{"compound": "InSbSe3", "space_group": "P3m1, #156", "method": "N12-SX", "computed minimum direct band gap [eV]": 0.962, "measured": "InSbSe3 (Pnma): band gap 0.92 eV (optical measurement)"}
{"compound": "Rh2NiCu2Al5", "space_group": "Cm, #8", "method": "r²SCAN", "ΔH_f [eV atom⁻¹]": -0.58}
{"compound": "KNbO3", "space_group": "P4mm, #99", "method": "GLLB-SC", "remark": "doubtful", "average electron effective mass [m₀]": 0.55}
{"compound": "ZrAl6", "space_group": "Fm-3m, #225", "method": "r²SCAN", "density [g/cm³]": 3.231, "mean NN distance [angstrom]": 2.844, "cell parameter a [angstrom]": 8.043, "⟨d_NN⟩ (Al site, 10-fold coordination) [angstrom]": 2.844}
{"compound": "LiYbAu2P2", "space_group": "P-3m1, #164", "method": "GGA-PBEsol", "G_VRH [GPa]": 23.31, "aggregate Young's modulus Y (VRH) [GPa]": 62.04, "C11 [GPa]": 175.5, "C12 [GPa]": 103.0, "C13 [GPa]": 43.06, "C33 [GPa]": 37.35}
{"compound": "FePdAl2", "space_group": "P4/mmm", "system": "on the lattice of FeNiAl2", "method": "HSE12s", "computed E_g [eV]": 0.00}
{"compound": "Hf4Ru3Co", "space_group": "Pmmm, #47", "method": "r²SCAN", "net magnetic moment μ [μ_B/atom]": 0.15}
{"compound": "Pt3AgCu4", "space_group": "Pmm2, #25", "system": "under uniaxial strain of -3% in the [010] direction", "method": "r²SCAN", "density of states within about 0.2 eV of the Fermi energy [states/eV per atom]": 0.446, "uniaxial tensile stress (negative in compression) [GPa]": -1.772}
{"compound": "Ir3AgCu4", "space_group": "Pmm2", "method": "LDA", "remark": "doubtful: it includes the strain energy of another functional's geometry", "ΔH_f [eV atom⁻¹]": 0.19}
{"compound": "ordered CaAuAs0.5Sb0.5", "space_group": "P3m1, #156", "method": "r²SCAN", "density of states within about 0.2 eV of the Fermi energy [states/eV per atom]": 0.045}
{"compound": "HfPdNiGa", "space_group": "F-43m, #216", "method": "MACE-MPA-0 (machine-learned potential)", "average volume per atom [Å³ per atom]": 15.4}
{"compound": "Mg2Fe3In", "space_group": "R-3m, #166", "method": "LDA", "local orbital moment on the most magnetic species [Bohr magnetons]": 0.052, "ν_H": 0.291, "polycrystalline P-wave velocity [km/s]": 5.259, "isotropic aggregate V_S [km/s]": 2.855, "Debye temperature (elastic) [K]": 386.3}